DFT results

Task: estimate the PBEsol result for CoRh2Ge (I4/mmm).
Answer: volume per atom 12.8 Å³ per atom

Task: estimate the PBEsol result for Ga2Co4VMg (P4/mmm).
Answer: volume per atom 11.7 Å³ per atom

Task: estimate the r2SCAN result for Pb2ScLiO6 (P-31m).
Answer: volume per atom 12.7 Å³ per atom

Q: What does PBEsol+DMFT give for TiPbSe3 (Amm2)?
A: The largest screened d-shell local moment in the paramagnetic phase is 0.037 Bohr magnetons and the maximum equal-time d-shell moment is 1.497 Bohr magnetons.

Task: estimate the HSE06 result for alpha-cristobalite SiO2.
Answer: computed minimum direct band gap 7.422 eV and hole eff. mass (directional harmonic avg.) 1.667 m_0
Experiment gives SiO2 (P42/mnm) an optical gap of 8.75 eV (single crystal, 290 K, optical absorption threshold).

Q: What does AM05 give for ScAuAl (P-62c) (+0.8% biaxial strain in the (10-10) plane)?
A: The computed energy band gap is 0.00 eV.

Task: estimate the r2SCAN result for AuLaCaSSe2 (Cmcm) (at 8 GPa).
Answer: longest Au bond length in the first coordination shell 2.564 Å and relative volume change -10.71 %

Task: estimate the PBEsol result for Sc2Sb4O8BrCl (I4/mmm).
Answer: low-frequency dielectric constant 32.5

Q: What does r2SCAN give for Ti3Ag3Co2 (R-3m) (remark: doubtful: a missing or small moment may come from starting with too little spin, or none)?
A: The density is 8.103 g/cm³, the avg. NN distance r_NN is 2.764 Å, the cell length a is 5.541 Å, the c is 13.53 Å and the ⟨d_NN⟩ (Co site, 12-fold coordination) is 2.767 Å.

Q: What does PBEsol give for Mn6WMo2Si3 (C2/m)?
A: The heat of formation is -0.31 eV/atom.

Task: estimate the mBEEF result for 1T-NbS2 (uniaxial [0001] strain of -1.5%).
Answer: density of states N(E) averaged over approximately E_F ± 0.2 eV 0.608 states/eV per atom and avg. Fermi velocity v_F 4.476 10⁵ m/s

Q: What does N12 give for TiCoIrCu (P4222) (remark: doubtful: it includes the strain energy of another functional's geometry)?
A: The heat of formation is -0.29 eV/atom.

Task: estimate the rVV10 result for C2H18CdN2O12S2 (P-1) (+1.6% equibiaxial strain in (001), other strain components zero).
Answer: electron effective mass 0.82 m_0

Q: What does PBEsol give for In2Al5As4Sb3 (R3m) (+1.5% uniaxial strain along [0001], other dimensions held)?
A: The strain-induced change in total energy is 2.090 meV atom⁻¹ and the axial stress under uniaxial loading (tensile positive) is 1.648 GPa.

Task: estimate the N12 result for Ni8W (I4/mmm) (uniaxial [100] strain of -1.2%).
Answer: volume per atom 10.8 Å³ per atom

Q: What does r2SCAN give for Ga3Se2 (R-3m)?
A: The heat of formation is -0.32 eV/atom.